Simulation summary

With GGA-PBEsol, we obtain for H4 Pd5 Sc1 (C2) a resistivity at 300 K of a square wire 8 nm wide of 30.5 μΩ cm.
Calculations on Be1 O6 Si2 Zn1 (C2) with r²SCAN yield a formation energy of -2.72 eV/atom.
As measured, TlBiS2 (R-3m) has a volume of 26.59 Å³/atom (295 K, diffraction). Calculations on thallium bismuth disulfide (R-3m) with r²SCAN yield a volume of 27.3 Å³/atom.
With r²SCAN+U, we obtain for Co2 Li1 O4 (Imma) a net magnetic moment of 0.00 μB/atom.
Calculations on Ag2 Y1 (I4/mmm) with r²SCAN yield a density of 7.94 g/cm³, an energy above competing phases of -34 meV/atom, a cohesive energy of 3.60 eV/atom and a states at Fermi level of 0.38 per eV per atom.
Calculations on ScO(HCO$_{2}$) (Pmm2) with r²SCAN yield a density of 2.53 g/cm³, an energy above competing phases of 362 meV/atom and a cohesive energy of 5.62 eV/atom.
Calculations on Nb4C2SCl2 (R3m) with r²SCAN+rVV10, for the best-conducting or the mean polarisation yield an energy of the lowest plasmon for the best-conducting or the mean polarisation of 2.77 eV.
With r²SCAN, we obtain for Cu1 Sb3 Ti5 (P6$_{3}$/mcm) a volume of 17.5 Å³/atom.
With r²SCAN, static, by perturbation theory, we obtain for Li1 Lu1 N2 Sr1 (P3m1) a powder-averaged static d of 13.03 pm/V and a largest static d for like polarisations of 19.94 pm/V.
Calculations on Au1 Ba1 O6 Pb2 (Cmmm) with GGA-PBEsol yield a formation energy of -1.18 eV/atom.
With r²SCAN, we obtain for B2 N4 Sr3 (Pm-3m) a net magnetic moment of 0.00 μB/atom.
With r²SCAN, we obtain for Al1 Au1 Ga1 (P4/nmm) a volume of 18.4 Å³/atom.
With r²SCAN, we obtain for Na3Tl2 (R-3m) a density of 5.90 g/cm³, an energy above competing phases of 2 meV/atom, a cohesive energy of 1.63 eV/atom and a states at Fermi level of 0.38 per eV per atom.
Calculations on La3Po4 (I-43d) with r²SCAN+rVV10 yield a formation energy of -1.54 eV/atom.
Calculations on Ba2 Bi1 O6 Ta1 (I4/m) with r²SCAN yield a formation energy of -2.77 eV/atom.
Calculations on B1 Be1 Ca1 (P-6m2) with r²SCAN+rVV10 yield a density of 2.24 g/cm³, an energy above competing phases of 425 meV/atom, a cohesive energy of 3.94 eV/atom and a states at Fermi level of 0.49 per eV per atom.
In the lab, K2Si4O9 (P63/m) shows a volume of 12.00 Å³/atom (diffraction). With r²SCAN, we obtain for K2Si4O9 (P-3) a volume of 16.1 Å³/atom.
Calculations on As4 Ge6 Si1 (Cm) with r²SCAN+rVV10 yield a density of 5.06 g/cm³, an energy above competing phases of 41 meV/atom and a cohesive energy of 3.78 eV/atom.
With r²SCAN+rVV10, we obtain for Li3 Nb1 S4 (P-43m) a highest vibration at Γ, without the longitudinal shift of 491 cm⁻¹, a strongest Raman line between 120 and 400 cm⁻¹ of 204 cm⁻¹, a scattering efficiency of the strongest Raman line between 120 and 400 cm⁻¹ of 397.6 10⁻⁹ per cm and steradian, a scattering efficiency of all the Raman lines between 120 and 400 cm⁻¹, longitudinal ones aside of 489.6 10⁻⁹ per cm and steradian and a share of the strongest Raman line between 120 and 400 cm⁻¹ in the spectrum's area of 52 %.
Calculations on P1 Zr3 (I-4) with r²SCAN yield a spin polarisation of the current, negative for the minority spin of 0.0 %, a lowest plasma frequency of any direction of 1.24 eV, a highest plasma frequency of any direction of 1.75 eV, a resistivity times mean free path of 43.7 10⁻¹⁶ Ω m², a resistivity times mean free path, along the best axis of 29.1 10⁻¹⁶ Ω m² and a resistivity times mean free path, along the worst axis of 58.5 10⁻¹⁶ Ω m².
Calculations on N3 Na1 Ti2 (Cmc2$_{1}$) with r²SCAN yield a density of 3.31 g/cm³ and a cohesive energy of 5.56 eV/atom.
With r²SCAN, we obtain for C3 Sc2 U1 (Immm) a volume of 13.8 Å³/atom.
Calculations on F6 K2 Li1 Tl1 (I4/m) with r²SCAN yield a formation energy of -2.69 eV/atom.
With r²SCAN, we obtain for Li1 P1 Ra1 (P6$_{3}$/mmc) a net magnetic moment of 0.00 μB/atom.